Relaxed structures from a DFT study of Cd on Li's site in LiNbO3 (R3c)

They can include metastable forms and reference structures, such as a clean host or a free molecule. Learned potentials proposed many of the starting structures, and made any amorphous part.

A periodic cell (CdLi15Nb16O48, charge +1), relaxed in r2SCAN with forces of up to 0.19 eV/Å left:
80
Lattice="-5.1376 -8.8986 0 -10.2753 0 0 -5.1376 -2.9662 -9.2559" pbc="T T T"
Li -12.824 -7.402 -9.232
Li -7.724 -7.4 -9.229
Li -10.271 -2.984 -9.236
Nb -17.892 -10.345 -8.533
Nb -12.909 -10.318 -8.532
Nb -15.426 -6.023 -8.53
Nb -10.271 -5.928 -8.518
O -9.331 -10.572 -7.686
O -14.556 -10.538 -7.652
O -12.154 -8.826 -7.652
O -9.278 -7.3 -7.659
O -11.96 -6.115 -7.663
O -6.828 -6.116 -7.658
O -14.759 -4.43 -7.683
O -9.586 -4.382 -7.658
O -11.841 -2.853 -7.652
O -6.732 -2.798 -7.681
O -17.256 -8.818 -7.646
O -14.423 -7.341 -7.647
Li -10.253 -8.912 -6.955
Li -12.86 -4.458 -6.955
Li -7.7 -4.429 -6.956
Li -15.41 -8.9 -6.861
Nb -12.836 -7.416 -6.215
Nb -7.704 -7.404 -6.215
Nb -10.282 -2.967 -6.215
Nb -5.138 -2.963 -6.232
O -10.943 -10.31 -5.38
O -8.684 -8.787 -5.363
O -13.547 -5.88 -5.363
O -6.145 -4.32 -5.378
O -13.737 -3.16 -5.373
O -8.6 -3.123 -5.355
O -16.098 -10.327 -5.337
O -13.831 -8.777 -5.337
O -16.31 -7.587 -5.33
O -11.153 -7.579 -5.341
O -8.405 -5.861 -5.349
O -11.269 -4.349 -5.35
Li -12.827 -10.37 -4.636
Li -10.272 -5.928 -4.62
Li -5.15 -5.922 -4.633
Li -12.842 -1.496 -4.634
Nb -15.407 -8.895 -3.905
Nb -10.27 -8.875 -3.944
Nb -12.825 -4.46 -3.946
Nb -7.723 -4.453 -3.946
O -11.929 -9.096 -3.08
O -6.712 -5.781 -3.073
O -4.259 -4.619 -3.067
O -12.187 -2.919 -3.075
O -7.001 -2.899 -3.065
O -4.15 -1.379 -3.063
O -6.796 -9.085 -2.999
O -14.738 -7.371 -2.993
O -9.57 -7.357 -3.037
O -11.862 -5.828 -3.038
O -9.393 -4.611 -3.042
O -9.29 -1.347 -2.991
Li -12.834 -7.452 -2.299
Li -7.673 -7.392 -2.304
Li -10.313 -2.952 -2.303
Li -5.134 -2.965 -2.322
Nb -10.275 -5.928 -1.63
Nb -5.108 -5.826 -1.644
Nb -7.633 -1.559 -1.644
Nb -2.673 -1.505 -1.645
O -13.334 -8.816 -0.793
O -6.245 -7.142 -0.795
O -11.245 -1.838 -0.788
O -8.374 -8.855 -0.705
O -11.235 -7.288 -0.711
O -13.762 -6.113 -0.697
O -8.622 -6.082 -0.704
O -10.972 -4.42 -0.712
O -5.841 -4.345 -0.732
O -3.592 -2.882 -0.733
O -8.692 -2.824 -0.702
O -5.984 -1.666 -0.727
Cd -15.411 -8.898 -0.237

A periodic cell (CdLi15Nb16O48, atomic moments summing to 0.9 μB), relaxed in r2SCAN with forces of up to 0.14 eV/Å left:
80
Lattice="-5.1376 -8.8986 0 -10.2753 0 0 -5.1376 -2.9662 -9.2559" pbc="T T T"
Li -12.825 -7.38 -9.251
Li -7.713 -7.406 -9.237
Li -10.274 -2.965 -9.246
Nb -17.874 -10.369 -8.568
Nb -15.404 -6.059 -8.592
Nb -12.911 -10.309 -8.533
Nb -10.273 -5.924 -8.515
O -9.338 -10.554 -7.667
O -9.29 -7.3 -7.661
O -11.959 -6.107 -7.658
O -6.746 -2.794 -7.68
O -14.557 -10.535 -7.648
O -17.277 -8.838 -7.611
O -12.147 -8.826 -7.647
O -14.41 -7.353 -7.645
O -6.83 -6.109 -7.649
O -14.798 -4.431 -7.64
O -9.576 -4.386 -7.649
O -11.835 -2.87 -7.646
Li -10.241 -8.921 -6.961
Li -12.882 -4.461 -6.978
Li -7.681 -4.43 -6.972
Li -15.418 -8.905 -6.871
Nb -7.665 -7.391 -6.263
Nb -5.098 -2.965 -6.271
Nb -12.849 -7.414 -6.215
Nb -10.287 -2.97 -6.21
O -10.955 -10.308 -5.375
O -13.555 -5.879 -5.358
O -13.718 -3.156 -5.369
O -8.605 -3.114 -5.353
O -16.101 -10.33 -5.331
O -13.828 -8.784 -5.331
O -8.691 -8.744 -5.326
O -16.292 -7.584 -5.328
O -11.169 -7.571 -5.338
O -8.42 -5.865 -5.344
O -11.26 -4.356 -5.337
O -6.146 -4.278 -5.342
Li -17.981 -10.382 -4.652
Li -5.154 -5.898 -4.65
Li -12.809 -10.382 -4.645
Li -10.267 -5.943 -4.634
Nb -10.257 -8.909 -3.996
Nb -7.708 -4.492 -3.992
Nb -15.411 -8.888 -3.899
Nb -12.824 -4.458 -3.941
O -11.941 -9.098 -3.07
O -6.701 -5.804 -3.076
O -4.258 -4.617 -3.062
O -12.182 -2.919 -3.069
O -4.153 -1.401 -3.064
O -6.803 -9.079 -2.999
O -14.725 -7.377 -2.98
O -9.603 -7.382 -3.006
O -11.875 -5.83 -3.037
O -9.401 -4.604 -3.035
O -7.037 -2.933 -3.014
O -9.306 -1.343 -2.984
Li -12.814 -7.468 -2.295
Li -7.673 -7.4 -2.317
Li -10.304 -2.95 -2.306
Li -5.148 -2.982 -2.333
Nb -10.232 -5.92 -1.685
Nb -7.597 -1.54 -1.686
Nb -5.114 -5.83 -1.642
Nb -2.685 -1.503 -1.645
O -13.345 -8.799 -0.771
O -6.239 -7.157 -0.789
O -11.263 -1.829 -0.793
O -8.386 -8.855 -0.704
O -11.244 -7.241 -0.678
O -13.775 -6.099 -0.688
O -8.605 -6.077 -0.705
O -10.981 -4.423 -0.705
O -5.846 -4.348 -0.728
O -3.59 -2.888 -0.728
O -8.703 -2.769 -0.669
O -5.971 -1.66 -0.719
Cd -15.406 -8.917 -0.218

A periodic cell (CdLi37Nb38O114, charge +1), relaxed in r2SCAN with forces of up to 0.11 eV/Å left:
190
Lattice="7.7065 10.3818 4.6279 12.8441 -1.4831 -4.6279 -5.1376 11.8649 -4.6279" pbc="T T T"
O 8.364 8.917 -7.683
O 6.11 10.543 -7.683
O 8.645 11.682 -7.684
Li 5.137 8.909 -6.946
Li 10.267 8.891 -6.946
Li 7.718 13.343 -6.946
Nb 10.289 5.929 -6.22
Nb 2.559 10.371 -6.22
Nb 7.706 10.381 -6.224
Nb 10.27 14.845 -6.22
O 12.15 3.078 -5.369
O 9.282 4.571 -5.35
O 6.811 5.755 -5.358
O 4.452 7.47 -5.354
O 9.588 7.472 -5.366
O 6.711 9.019 -5.367
O 11.855 9.019 -5.355
O -0.842 10.185 -5.368
O 4.245 10.207 -5.364
O 9.383 10.202 -5.366
O 1.886 11.922 -5.351
O 7.024 11.924 -5.367
O 12.16 11.921 -5.36
O 4.146 13.469 -5.359
O 9.284 13.466 -5.366
O 6.811 14.656 -5.353
O 9.574 16.37 -5.35
O 11.809 17.882 -5.369
O 11.957 5.77 -5.348
O 1.586 9.005 -5.35
O 11.95 14.653 -5.349
Li 10.273 2.983 -4.614
Li 2.572 7.408 -4.61
Li 7.705 7.417 -4.616
Li 12.849 7.422 -4.611
Li 0.015 11.86 -4.615
Li 5.14 11.866 -4.616
Li 10.275 11.863 -4.616
Li 7.699 16.315 -4.611
Li 12.832 16.304 -4.614
Nb 10.202 0.055 -3.911
Nb 7.711 4.456 -3.918
Nb 12.846 4.456 -3.908
Nb 0.005 8.893 -3.908
Nb 5.136 8.902 -3.918
Nb 10.272 8.895 -3.918
Nb 2.572 13.34 -3.919
Nb 7.711 13.347 -3.918
Nb 12.835 13.348 -3.918
Nb -2.484 13.384 -3.911
Nb 15.402 17.705 -3.91
Nb 10.268 17.795 -3.908
O 6.026 4.278 -3.051
O 8.554 -0.154 -3.038
O 5.821 1.546 -3.048
O 10.958 1.557 -3.035
O 3.553 3.082 -3.039
O 8.697 3.092 -3.041
O 13.842 3.086 -3.045
O 11.17 4.275 -3.037
O 3.255 5.985 -3.046
O 8.392 5.992 -3.043
O 13.531 5.997 -3.045
O 0.997 7.529 -3.045
O 6.132 7.541 -3.047
O 11.266 7.536 -3.046
O -1.68 8.714 -3.045
O 3.462 8.719 -3.046
O 8.597 8.719 -3.045
O 13.738 8.723 -3.047
O 0.688 10.434 -3.036
O 5.822 10.44 -3.044
O 10.953 10.438 -3.047
O 16.104 10.434 -3.039
O -1.561 11.978 -3.036
O 3.563 11.982 -3.043
O 8.699 11.984 -3.044
O 13.831 11.977 -3.05
O 0.898 13.167 -3.041
O 6.034 13.163 -3.047
O 11.164 13.168 -3.043
O 16.3 13.165 -3.048
O -1.84 14.914 -3.037
O 3.262 14.887 -3.05
O 8.39 14.887 -3.045
O 13.524 14.884 -3.04
O 0.998 16.431 -3.048
O 6.125 16.434 -3.046
O 11.261 16.433 -3.036
O 16.405 16.382 -3.037
O 3.461 17.626 -3.039
O 8.59 17.616 -3.046
O 13.722 17.608 -3.036
O 10.957 19.343 -3.044
Li 7.692 1.501 -2.287
Li 5.14 5.942 -2.308
Li 10.275 5.938 -2.304
Li 15.386 5.917 -2.305
Li 0.001 5.962 -2.306
Li 2.575 10.379 -2.304
Li 7.707 10.381 -2.302
Li 12.835 10.378 -2.308
Li 0.023 14.835 -2.287
Li 5.145 14.823 -2.308
Li 10.271 14.827 -2.303
Li 15.405 14.808 -2.287
Li 7.733 19.264 -2.306
Nb 0.03 3.071 -1.656
Nb 17.874 7.389 -1.656
Nb 5.213 20.684 -1.656
Nb 5.159 2.986 -1.619
Nb 10.278 2.968 -1.601
Nb 2.569 7.42 -1.604
Nb 7.703 7.417 -1.604
Nb 12.84 7.413 -1.604
Nb 0 11.861 -1.601
Nb 5.14 11.866 -1.604
Nb 10.275 11.861 -1.604
Nb 15.385 11.873 -1.619
Nb 2.574 16.285 -1.619
Nb 7.71 16.311 -1.604
Nb 12.841 16.316 -1.601
O 2.075 0.078 -0.797
O 19.444 10.655 -0.797
O 1.598 20.411 -0.795
O 4.181 1.627 -0.714
O 1.652 2.786 -0.709
O 6.822 2.793 -0.731
O 4.446 4.513 -0.742
O 9.584 4.514 -0.727
O 6.711 6.048 -0.737
O 11.849 6.05 -0.735
O 1.575 6.056 -0.727
O 4.244 7.232 -0.738
O 9.38 7.242 -0.726
O 14.517 7.235 -0.726
O 17.311 8.938 -0.711
O 1.883 8.959 -0.735
O 7.022 8.957 -0.726
O 12.165 8.959 -0.74
O 4.149 10.502 -0.727
O 9.282 10.501 -0.725
O 14.418 10.492 -0.742
O 1.685 11.69 -0.726
O 6.814 11.687 -0.724
O 11.955 11.687 -0.736
O 17.05 11.707 -0.711
O 4.451 13.41 -0.738
O 9.589 13.402 -0.727
O 14.72 13.411 -0.733
O 1.576 14.941 -0.732
O 11.849 14.941 -0.727
O 6.709 14.955 -0.739
O 4.254 16.14 -0.741
O 9.385 16.136 -0.733
O 1.887 17.812 -0.714
O 7.026 17.854 -0.727
O 4.154 19.422 -0.71
Li 2.566 4.462 0.014
Li 7.702 4.452 0.011
Li 5.137 8.893 -0.006
Li 10.281 8.901 -0.007
Li 15.404 8.891 0.014
Li 12.845 13.342 0.011
Li 2.574 13.351 0.011
Li 7.702 13.352 -0.007
Li 5.15 17.794 0.014
Nb 5.129 5.917 0.698
Nb 10.262 5.906 0.69
Nb 2.552 10.406 0.69
Nb 7.707 10.381 0.707
Nb 12.861 10.381 0.698
Nb 5.129 14.845 0.698
Nb 10.304 14.833 0.69
O 5.796 7.469 1.55
O 11.183 10.182 1.549
O 6.139 13.491 1.549
O 3.454 5.753 1.586
O 10.986 7.463 1.563
O 3.539 8.999 1.563
O 8.693 9.031 1.618
O 13.84 9.012 1.586
O 6.043 10.199 1.616
O 8.381 11.91 1.618
O 8.593 14.679 1.563
O 5.825 16.377 1.586
Li 7.666 7.42 2.317
Li 10.293 11.827 2.319
Li 5.162 11.896 2.317
Cd 7.707 10.381 4.396

A periodic cell (CdLi37Nb38O114, atomic moments summing to 0.9 μB), relaxed in r2SCAN:
190
Lattice="7.7065 10.3818 4.6279 12.8441 -1.4831 -4.6279 -5.1376 11.8649 -4.6279" pbc="T T T"
O 6.108 10.556 -7.685
O 8.652 11.695 -7.674
O 8.322 8.929 -7.639
Li 5.156 8.907 -6.956
Li 10.251 8.887 -6.96
Li 7.719 13.337 -6.949
Nb 10.291 5.931 -6.23
Nb 2.565 10.363 -6.231
Nb 7.732 10.37 -6.239
Nb 10.275 14.835 -6.23
O 12.158 3.076 -5.378
O 6.826 5.762 -5.362
O 11.967 5.771 -5.356
O 9.594 7.472 -5.367
O 1.597 8.997 -5.355
O 11.864 9.012 -5.36
O -0.825 10.188 -5.371
O 4.246 10.212 -5.366
O 9.4 10.203 -5.362
O 1.883 11.912 -5.361
O 7.024 11.93 -5.37
O 12.153 11.911 -5.369
O 4.152 13.457 -5.364
O 9.29 13.464 -5.369
O 6.812 14.658 -5.355
O 11.95 14.659 -5.352
O 9.574 16.367 -5.357
O 11.807 17.883 -5.378
O 9.295 4.566 -5.347
O 4.443 7.476 -5.341
O 6.705 9.037 -5.346
Li 10.282 2.985 -4.623
Li 2.575 7.408 -4.611
Li 7.708 7.429 -4.627
Li 12.854 7.418 -4.616
Li 0.027 11.857 -4.619
Li 5.153 11.86 -4.624
Li 10.281 11.864 -4.618
Li 7.706 16.308 -4.617
Li 12.831 16.311 -4.607
Nb 15.424 17.682 -3.956
Nb 10.208 0.052 -3.926
Nb 7.722 4.461 -3.927
Nb 12.851 4.457 -3.921
Nb 0.01 8.889 -3.916
Nb 5.141 8.898 -3.928
Nb 10.282 8.892 -3.922
Nb 2.579 13.328 -3.93
Nb 7.706 13.334 -3.934
Nb -2.488 13.375 -3.929
Nb 12.857 13.353 -3.933
Nb 10.271 17.79 -3.917
O 5.831 1.55 -3.054
O 13.842 3.086 -3.052
O 6.032 4.284 -3.059
O 3.259 5.989 -3.051
O 1.005 7.524 -3.052
O 11.272 7.529 -3.051
O 8.603 8.722 -3.05
O 13.741 8.723 -3.055
O 10.966 10.431 -3.05
O 8.704 11.976 -3.054
O 13.84 11.968 -3.058
O 0.901 13.159 -3.051
O 11.17 13.159 -3.06
O 16.303 13.169 -3.053
O 3.269 14.866 -3.051
O 8.395 14.879 -3.052
O 0.996 16.425 -3.059
O 6.136 16.421 -3.063
O 8.589 17.619 -3.054
O 10.963 19.342 -3.055
O 8.562 -0.151 -3.047
O 10.958 1.56 -3.05
O 3.563 3.08 -3.048
O 8.696 3.089 -3.045
O 11.175 4.277 -3.04
O 8.402 5.995 -3.048
O 13.534 5.997 -3.046
O 6.139 7.539 -3.048
O -1.671 8.72 -3.047
O 3.46 8.723 -3.045
O 0.697 10.428 -3.042
O 5.82 10.441 -3.04
O 16.115 10.435 -3.045
O -1.56 11.974 -3.044
O 3.567 11.97 -3.049
O 6.034 13.163 -3.044
O -1.841 14.915 -3.045
O 13.527 14.87 -3.029
O 11.254 16.43 -3.041
O 16.427 16.38 -3.038
O 3.453 17.617 -3.036
O 13.71 17.602 -3.03
Li 7.698 1.497 -2.29
Li 5.145 5.945 -2.315
Li 10.282 5.936 -2.311
Li 15.383 5.911 -2.312
Li 0.013 5.963 -2.318
Li 2.58 10.374 -2.312
Li 7.708 10.381 -2.313
Li 12.84 10.377 -2.315
Li 0.025 14.829 -2.295
Li 5.153 14.819 -2.313
Li 10.282 14.821 -2.318
Li 15.414 14.815 -2.292
Li 7.736 19.255 -2.312
Nb 0.042 3.073 -1.671
Nb 17.874 7.39 -1.669
Nb 5.242 20.702 -1.678
Nb 5.169 2.986 -1.628
Nb 10.281 2.96 -1.614
Nb 2.576 7.424 -1.611
Nb 7.71 7.415 -1.608
Nb 12.849 7.414 -1.61
Nb -0.004 11.862 -1.611
Nb 5.144 11.865 -1.61
Nb 10.283 11.868 -1.617
Nb 15.39 11.878 -1.63
Nb 2.585 16.291 -1.642
Nb 7.714 16.306 -1.619
Nb 12.87 16.352 -1.627
O 2.069 0.103 -0.788
O 4.453 4.519 -0.752
O 14.427 10.49 -0.75
O 19.461 10.651 -0.802
O 1.587 20.402 -0.8
O 4.197 1.632 -0.709
O 1.658 2.794 -0.719
O 6.834 2.792 -0.745
O 9.57 4.502 -0.732
O 6.723 6.048 -0.742
O 1.583 6.055 -0.736
O 11.854 6.054 -0.733
O 4.253 7.236 -0.749
O 9.39 7.244 -0.733
O 14.524 7.24 -0.737
O 17.315 8.939 -0.721
O 1.884 8.96 -0.74
O 7.026 8.957 -0.733
O 12.165 8.957 -0.743
O 4.155 10.496 -0.728
O 9.288 10.502 -0.734
O 1.69 11.69 -0.73
O 6.82 11.69 -0.731
O 11.962 11.69 -0.744
O 17.057 11.711 -0.719
O 4.45 13.404 -0.739
O 9.588 13.399 -0.738
O 14.725 13.416 -0.745
O 1.561 14.93 -0.745
O 6.711 14.951 -0.749
O 11.844 14.952 -0.738
O 4.261 16.14 -0.746
O 9.386 16.137 -0.742
O 1.875 17.79 -0.689
O 7.032 17.849 -0.733
O 4.146 19.478 -0.68
Li 7.699 4.443 0.007
Li 2.573 4.465 0.011
Li 5.142 8.887 -0.021
Li 10.29 8.904 -0.025
Li 15.406 8.885 0.01
Li 2.573 13.361 -0.007
Li 7.702 13.36 -0.022
Li 12.85 13.355 -0.01
Li 5.16 17.803 0.001
Nb 5.129 5.915 0.692
Nb 10.264 5.886 0.67
Nb 2.556 10.416 0.679
Nb 7.715 10.384 0.699
Nb 12.871 10.385 0.683
Nb 5.134 14.849 0.688
Nb 10.335 14.836 0.668
O 5.803 7.472 1.538
O 11.186 10.189 1.543
O 6.145 13.491 1.538
O 3.456 5.759 1.576
O 10.952 7.434 1.613
O 3.541 9 1.558
O 8.696 9.042 1.617
O 13.84 9.012 1.576
O 6.052 10.201 1.613
O 8.386 11.911 1.611
O 8.607 14.669 1.553
O 5.837 16.373 1.582
Li 7.677 7.42 2.308
Li 10.3 11.831 2.309
Li 5.173 11.899 2.305
Cd 7.709 10.36 4.401

A periodic cell (CdLi15Nb16O48, charge +1), relaxed in HSE06 with forces of up to 0.17 eV/Å left:
80
Lattice="-5.1376 -8.8986 0 -10.2753 0 0 -5.1376 -2.9662 -9.2559" pbc="T T T"
Nb -17.902 -10.347 -8.529
Nb -12.903 -10.327 -8.528
Nb -15.422 -6.011 -8.527
Nb -10.271 -5.928 -8.516
O -9.3 -10.609 -7.687
O -9.269 -7.246 -7.654
O -11.916 -6.151 -7.658
O -6.783 -6.154 -7.653
O -14.804 -4.439 -7.684
O -9.637 -4.404 -7.652
O -6.715 -2.754 -7.682
O -14.507 -10.576 -7.647
O -17.311 -8.843 -7.642
O -12.208 -8.848 -7.647
O -14.417 -7.28 -7.644
O -11.831 -2.796 -7.648
Li -10.254 -8.912 -6.979
Li -12.858 -4.456 -6.979
Li -7.699 -4.43 -6.98
Li -15.409 -8.9 -6.892
Nb -12.837 -7.416 -6.209
Nb -7.704 -7.404 -6.21
Nb -10.283 -2.965 -6.21
Nb -5.138 -2.963 -6.227
O -10.89 -10.331 -5.374
O -8.697 -8.731 -5.355
O -13.492 -5.899 -5.354
O -6.156 -4.264 -5.372
O -13.782 -3.196 -5.364
O -16.05 -10.346 -5.334
O -13.84 -8.726 -5.334
O -16.352 -7.619 -5.325
O -11.199 -7.616 -5.33
O -8.352 -5.882 -5.339
O -11.279 -4.291 -5.339
O -8.643 -3.161 -5.345
Li -12.822 -10.371 -4.662
Li -5.149 -5.917 -4.66
Li -12.844 -1.497 -4.66
Li -10.272 -5.927 -4.644
Nb -15.408 -8.895 -3.9
Nb -10.268 -8.875 -3.935
Nb -12.826 -4.46 -3.936
Nb -7.723 -4.451 -3.936
O -11.886 -9.132 -3.072
O -6.702 -5.728 -3.066
O -4.217 -4.662 -3.052
O -12.236 -2.939 -3.066
O -6.756 -9.118 -2.998
O -14.786 -7.391 -2.992
O -9.624 -7.377 -3.027
O -11.851 -5.77 -3.028
O -9.347 -4.651 -3.032
O -7.058 -2.916 -3.049
O -9.281 -1.295 -2.991
O -4.134 -1.323 -3.049
Li -12.836 -7.457 -2.323
Li -7.667 -7.393 -2.327
Li -5.134 -2.966 -2.348
Li -10.312 -2.946 -2.326
Nb -10.275 -5.928 -1.617
Nb -5.107 -5.835 -1.638
Nb -7.641 -1.554 -1.639
Nb -2.665 -1.5 -1.639
O -13.327 -8.835 -0.784
O -6.235 -7.126 -0.785
O -11.266 -1.833 -0.777
O -8.329 -8.879 -0.704
O -11.256 -7.234 -0.706
O -13.806 -6.142 -0.695
O -8.66 -6.126 -0.697
O -10.914 -4.429 -0.707
O -5.785 -4.371 -0.728
O -8.695 -2.772 -0.702
O -3.599 -2.821 -0.728
O -6.036 -1.702 -0.72
Cd -15.411 -8.896 -0.252
Li -7.683 -4.438 -0.002
Li -2.583 -4.428 -0.001
Li -5.139 -0.017 -0.006

A periodic cell (CdLi15Nb16O48, net moment 1 μB), relaxed in HSE06 with forces of up to 0.15 eV/Å left:
80
Lattice="-5.1376 -8.8986 0 -10.2753 0 0 -5.1376 -2.9662 -9.2559" pbc="T T T"
Nb -17.882 -10.371 -8.565
Nb -15.4 -6.046 -8.589
Nb -12.904 -10.318 -8.531
Nb -10.273 -5.924 -8.515
O -9.306 -10.595 -7.669
O -9.283 -7.246 -7.657
O -11.917 -6.142 -7.654
O -6.731 -2.751 -7.683
O -14.509 -10.571 -7.645
O -17.336 -8.863 -7.607
O -12.2 -8.848 -7.643
O -14.4 -7.288 -7.641
O -6.786 -6.155 -7.638
O -14.85 -4.434 -7.632
O -9.626 -4.407 -7.645
O -11.826 -2.813 -7.642
Li -10.239 -8.923 -6.986
Li -12.882 -4.46 -7.002
Li -7.678 -4.436 -6.995
Li -15.418 -8.903 -6.904
Nb -7.666 -7.39 -6.26
Nb -5.099 -2.969 -6.266
Nb -12.849 -7.415 -6.211
Nb -10.287 -2.968 -6.207
O -10.896 -10.328 -5.367
O -13.501 -5.897 -5.351
O -13.765 -3.191 -5.358
O -16.055 -10.349 -5.331
O -13.838 -8.733 -5.33
O -8.708 -8.686 -5.316
O -16.336 -7.618 -5.325
O -11.213 -7.607 -5.328
O -8.361 -5.883 -5.331
O -11.271 -4.299 -5.33
O -6.158 -4.22 -5.331
O -8.649 -3.151 -5.343
Li -17.983 -10.379 -4.678
Li -12.803 -10.383 -4.673
Li -10.262 -5.942 -4.657
Li -5.154 -5.895 -4.676
Nb -10.252 -8.906 -3.985
Nb -7.71 -4.491 -3.982
Nb -15.411 -8.888 -3.896
Nb -12.825 -4.458 -3.933
O -11.895 -9.138 -3.062
O -6.69 -5.75 -3.068
O -12.229 -2.94 -3.061
O -4.136 -1.343 -3.051
O -6.763 -9.111 -3
O -14.773 -7.395 -2.984
O -9.661 -7.404 -2.995
O -11.866 -5.773 -3.028
O -9.358 -4.654 -3.018
O -4.219 -4.659 -3.049
O -7.101 -2.947 -2.992
O -9.296 -1.292 -2.987
Li -5.151 -2.98 -2.36
Li -12.815 -7.472 -2.319
Li -7.671 -7.401 -2.339
Li -10.298 -2.949 -2.327
Nb -10.233 -5.917 -1.673
Nb -7.605 -1.541 -1.682
Nb -5.114 -5.841 -1.635
Nb -2.675 -1.498 -1.641
O -13.334 -8.816 -0.765
O -6.228 -7.142 -0.781
O -11.282 -1.824 -0.781
O -8.342 -8.88 -0.705
O -11.271 -7.188 -0.667
O -13.818 -6.125 -0.688
O -8.643 -6.125 -0.698
O -10.916 -4.427 -0.694
O -5.794 -4.374 -0.726
O -3.598 -2.827 -0.726
O -8.711 -2.712 -0.662
O -6.023 -1.694 -0.712
Cd -15.399 -8.916 -0.23
Li -10.28 -8.895 -0.017
Li -7.686 -4.415 -0.021
Li -2.567 -4.434 -0.008

A periodic cell (CdLi15Nb16O48, net moment 1 μB), relaxed in HSE06 with forces of up to 0.19 eV/Å left:
80
Lattice="-5.1376 -8.8986 0 -10.2753 0 0 -5.1376 -2.9662 -9.2559" pbc="T T T"
Li -7.711 -7.388 -9.235
Nb -15.405 -6.051 -8.599
Nb -17.895 -10.355 -8.542
Nb -12.901 -10.321 -8.532
Nb -10.277 -5.925 -8.515
O -9.295 -10.585 -7.685
O -12.202 -8.844 -7.651
O -9.293 -7.25 -7.66
O -11.921 -6.135 -7.659
O -9.631 -4.404 -7.651
O -6.738 -2.745 -7.671
O -14.51 -10.571 -7.647
O -17.307 -8.856 -7.635
O -14.391 -7.286 -7.641
O -6.829 -6.161 -7.611
O -14.849 -4.387 -7.618
O -11.833 -2.808 -7.644
Li -10.242 -8.923 -6.96
Li -12.902 -4.452 -7.005
Li -7.68 -4.446 -6.983
Li -15.405 -8.885 -6.901
Nb -7.67 -7.354 -6.258
Nb -12.849 -7.409 -6.215
Nb -10.285 -2.967 -6.211
Nb -5.109 -3 -6.25
O -10.886 -10.327 -5.387
O -8.708 -8.699 -5.353
O -13.501 -5.893 -5.351
O -16.053 -10.348 -5.332
O -13.84 -8.729 -5.334
O -16.341 -7.621 -5.323
O -11.211 -7.604 -5.338
O -8.369 -5.873 -5.312
O -11.271 -4.294 -5.333
O -6.16 -4.248 -5.333
O -13.766 -3.188 -5.343
O -8.647 -3.154 -5.343
Li -17.991 -10.369 -4.679
Li -12.794 -10.372 -4.669
Li -5.155 -5.91 -4.661
Li -10.27 -5.941 -4.637
Nb -10.243 -8.89 -3.99
Nb -15.41 -8.891 -3.898
Nb -12.822 -4.458 -3.937
Nb -7.728 -4.472 -3.948
O -11.876 -9.132 -3.086
O -6.698 -5.737 -3.057
O -12.226 -2.944 -3.06
O -4.124 -1.335 -3.055
O -6.758 -9.114 -3.003
O -14.778 -7.388 -2.994
O -9.635 -7.391 -3.03
O -11.854 -5.781 -3.041
O -4.213 -4.662 -3.045
O -9.354 -4.642 -3.02
O -7.076 -2.93 -3.026
O -9.284 -1.293 -2.997
Li -5.14 -2.968 -2.355
Li -12.82 -7.476 -2.327
Li -7.675 -7.395 -2.333
Li -10.305 -2.945 -2.333
Nb -7.619 -1.537 -1.665
Nb -10.269 -5.938 -1.645
Nb -5.108 -5.847 -1.63
Nb -2.668 -1.498 -1.643
O -13.334 -8.816 -0.789
O -6.219 -7.147 -0.779
O -11.27 -1.837 -0.791
O -8.334 -8.883 -0.708
O -11.262 -7.242 -0.697
O -13.804 -6.125 -0.694
O -8.653 -6.129 -0.704
O -10.932 -4.457 -0.717
O -5.791 -4.375 -0.727
O -3.596 -2.826 -0.729
O -8.676 -2.718 -0.679
O -6.017 -1.695 -0.728
Cd -15.399 -8.927 -0.212
Li -7.691 -4.427 -0.008
Li -5.143 -0.01 -0.014

A periodic cell (CdLi15Nb16O48, charge +1), relaxed in DD-RSH-CAM with forces of up to 0.22 eV/Å left:
80
Lattice="-5.1376 -8.8986 0 -10.2753 0 0 -5.1376 -2.9662 -9.2559" pbc="T T T"
Nb -17.904 -10.347 -8.53
Nb -12.902 -10.329 -8.529
Nb -15.421 -6.009 -8.528
Nb -10.272 -5.929 -8.516
O -9.29 -10.626 -7.69
O -9.263 -7.225 -7.652
O -11.902 -6.167 -7.656
O -6.768 -6.17 -7.652
O -14.825 -4.438 -7.687
O -9.659 -4.409 -7.65
O -6.705 -2.737 -7.685
O -14.492 -10.592 -7.645
O -12.23 -8.853 -7.646
O -17.333 -8.849 -7.641
O -14.41 -7.258 -7.642
O -11.824 -2.775 -7.647
Li -10.254 -8.911 -6.987
Li -12.858 -4.456 -6.986
Li -7.699 -4.43 -6.987
Li -15.409 -8.899 -6.902
Nb -12.837 -7.416 -6.209
Nb -7.704 -7.404 -6.209
Nb -10.283 -2.966 -6.209
Nb -5.138 -2.963 -6.226
O -10.869 -10.335 -5.371
O -8.704 -8.71 -5.352
O -13.47 -5.903 -5.351
O -6.163 -4.243 -5.369
O -13.797 -3.212 -5.362
O -16.03 -10.35 -5.333
O -13.847 -8.707 -5.333
O -16.365 -7.635 -5.325
O -11.214 -7.633 -5.327
O -8.33 -5.887 -5.335
O -11.286 -4.27 -5.335
O -8.657 -3.178 -5.343
Li -12.822 -10.371 -4.67
Li -10.272 -5.927 -4.652
Li -5.149 -5.916 -4.667
Li -12.845 -1.497 -4.667
Nb -15.409 -8.895 -3.9
Nb -10.267 -8.875 -3.933
Nb -12.827 -4.46 -3.934
Nb -7.723 -4.45 -3.934
O -11.872 -9.147 -3.068
O -6.695 -5.708 -3.063
O -12.257 -2.943 -3.063
O -6.741 -9.133 -2.996
O -14.807 -7.396 -2.99
O -9.647 -7.382 -3.024
O -11.844 -5.748 -3.024
O -9.332 -4.668 -3.028
O -4.203 -4.68 -3.047
O -7.08 -2.92 -3.044
O -9.275 -1.275 -2.989
O -4.126 -1.302 -3.044
Li -5.134 -2.965 -2.355
Li -12.838 -7.457 -2.33
Li -7.665 -7.394 -2.333
Li -10.312 -2.944 -2.332
Nb -10.275 -5.928 -1.617
Nb -5.109 -5.839 -1.637
Nb -7.643 -1.551 -1.638
Nb -2.661 -1.499 -1.638
O -13.321 -8.839 -0.782
O -6.234 -7.118 -0.783
O -11.272 -1.836 -0.776
O -8.308 -8.884 -0.703
O -11.267 -7.214 -0.705
O -13.821 -6.157 -0.694
O -8.672 -6.146 -0.696
O -10.891 -4.43 -0.706
O -5.763 -4.378 -0.725
O -8.701 -2.75 -0.701
O -3.604 -2.799 -0.726
O -6.052 -1.717 -0.718
Cd -15.411 -8.896 -0.248
Li -7.681 -4.439 -0.01
Li -2.583 -4.427 -0.009
Li -5.14 -0.018 -0.015
